Calculated properties

| crystal | space group | system | theory | remark | result | experiment |
|---|---|---|---|---|---|---|
| AlIn2P3 | C222_1 | - | PET-OMat-S (machine-learned potential) | - | volume per atom 24 A^3/atom | - |
| AuAgZn2 | Fm-3m | - | PBEsol | - | bulk resistivity at room temperature 7 uOhm cm | - |
| AuGeTe4 | C2/m | - | PBEsol | without LO-TO splitting | highest optical phonon frequency at Γ 158 cm⁻¹ | - |
| HfO2 | Pca2_1 | [001] axis strained uniaxially by -3% | r²SCAN | - | maximum first-shell bond length around oxygen 2.210 Å; average strain perpendicular to the loading direction 0.656 % | - |
| ordered Zn0.25Hg0.75S | R3m | - | LDA | - | elastic constant C44 16.88 GPa; Hill-averaged Poisson ratio 0.376; longitudinal acoustic velocity (polycrystalline average) 3.610 km/s; polycrystalline shear wave velocity 1.611 km/s; Debye characteristic temperature from elastic data 189.9 K | - |
| In2Ga2Sb3As | P3m1 | - | r²SCAN | without LO-TO splitting | highest optical phonon frequency at Γ 217 cm⁻¹ | - |
| HgTe | F-43m | at 6 GPa | HISS | - | calculated bandgap 0.6 eV | HgTe (zincblende, F-43m) at ambient pressure: band gap = 0.0 eV (298 K, zero-gap, direct) |
| NiTa | P4/nmm | - | EAM (force field) | - | volume per atom 14 A^3/atom | - |
| GaHf2Ti | P4/mmm | fixed TiNb2Ga cell | PBEsol | - | average DOS within approximately ±0.2 eV of the Fermi level 1.031 states/eV per atom; unscreened plasma energy averaged over polarisation directions 3.904 eV; unscreened plasma energy in the basal plane 4.014 eV; ħω_p,c 3.675 eV; ⟨ρλ⟩ (orientational average) 10.23 10⁻¹⁶ Ω m²; basal-plane resistivity scaling figure of merit (ρ0λ) 9.442 10⁻¹⁶ Ω m² | - |
| AgO | P42/mmc | - | PBEsol | - | length of lattice vector a 3.230 Å; unit-cell parameter c 5.477 Å; ρ_calc 7.199 g/cm3; mean nearest-neighbour distance 2.117 Å | AgO (P21/c): density = 7.4 g/cm³ (pycnometer) |
| Sb2Se2S | C2/m | - | HSE06+D3(BJ) | - | volume per atom 24 A^3/atom | - |
| Ag2KCs3Sb2 | Pm | - | PBEsol | - | bulk elastic modulus 16 GPa | - |
| CdZnGeSe4 | I-4 | - | LDA | - | volume per atom 25 A^3/atom | - |
| Pt10WCr | I4/mmm | - | HSE06 | doubtful | volume per atom 15 A^3/atom | - |
| GaCuBeTe3 | Cm | - | HSE06 | - | formation energy from the elements -0.4 eV per atom | - |
| PbO | I4/m | +1.2% [100]/[001] shear strain | r2SCAN+rVV10 | - | calculated direct gap Eg,dir 1.870 eV | unstrained PbO (P4/nmm): smallest direct gap = 2.84 eV (300 K, optical absorption) |
| IrY3Mg3Si2 | P-62m | - | PET-OMat-S (machine-learned potential) | without LO-TO splitting | highest optical phonon frequency at Γ 307 cm⁻¹ | - |
| AlRu3Ti4 | P4/mmm | - | AM05 | - | average DOS within approximately ±0.2 eV of the Fermi level 0.636 states/eV per atom | - |
| ZnCuRuZr | Pmmm | - | r²SCAN | - | volume per atom 15 A^3/atom | - |
| ε-SnCu3 | Pmmn | -3.6% equibiaxial strain in (010), other strain components zero | r²SCAN | - | average DOS within approximately ±0.2 eV of the Fermi level 0.234 states/eV per atom; E(ε) − E(0) 35.95 meV atom⁻¹; mean in-plane normal stress in the tension-positive convention -12.63 GPa | - |
| Pd2In4MgSr | Immm | - | SevenNet-0 (machine-learned potential) | - | polycrystalline shear wave velocity 1.370 km/s; Debye characteristic temperature from elastic data 160.6 K | - |
| AgBa4As | P2/m | - | HSE06+D3(BJ) | without LO-TO splitting | highest optical phonon frequency at Γ 134 cm⁻¹ | - |
| Mo5W | C2/m | - | EAM (force field) | - | volume per atom 16 A^3/atom | - |
| RuNb2Ta2 | I4/mmm | - | PBEsol | - | formation energy from the elements -0.2 eV per atom | - |